Simulation summary

* MgCdAl4O8 (space group F-43m): r²SCAN+D3(BJ) cell volume per atom 9.9 Å³/atom
* InGa2Al3As4Sb2 (space group Cm, no. 8): MACE-MPA-0 (machine-learned potential) cell volume per atom 26.5 Å³/atom
* scandium aluminum oxide (Sc3AlO) (space group Pm-3m, no. 221): PET-OMAD-S (machine-learned potential) cell volume per atom 16.3 Å³/atom
* ZnLaLuSiO6 (space group R3, no. 146): WC cell volume per atom 10.9 Å³/atom
* RhPSe (space group P213, no. 198), at 10 GPa: OFR2 cell volume per atom 15.4 Å³/atom
* RbCdYBr5Cl (space group P1, no. 1), +2% uniaxial strain along [001]: PBEsol cell volume per atom 36.5 Å³/atom
* intermetallic TaAl2 (space group Cmmm, no. 65): LDA cell volume per atom 15.5 Å³/atom
* F (space group Fmmm): rVV10 (remark: doubtful: two programs disagree under rVV10) cell volume per atom 14.4 Å³/atom
* Cd3Zn2Te5 (space group I-4m2): PBEsol cell volume per atom 31.6 Å³/atom
* intermetallic Ni2AuAg (space group Fm-3m, no. 225): r2SCAN cell volume per atom 13.8 Å³/atom
* In2Al4P3As3 (space group P3m1, no. 156): HSE06 cell volume per atom 23.4 Å³/atom
* intermetallic HfMn2Pt9 (space group P-3m1, no. 164): PET-OMat-S (machine-learned potential) cell volume per atom 15.6 Å³/atom
* yttrium indium sulfide (YInS2) (space group R-3m, no. 166): HSE03 cell volume per atom 25.7 Å³/atom
* strontium phosphide (Sr3P2) (space group P-3m1, no. 164): PBEsol cell volume per atom 29.4 Å³/atom
* NiAs-type SnCu (space group P63/mmc, no. 194), -1% biaxial strain in the (0001) plane: MS-B86bl cell volume per atom 18.2 Å³/atom [measured: unstrained SnCu (P63/mmc): volume 19.33 Å³/atom (diffraction)]
* In3Al2As4Sb (space group Imm2, no. 44): PET-OMat-S (machine-learned potential) cell volume per atom 28.3 Å³/atom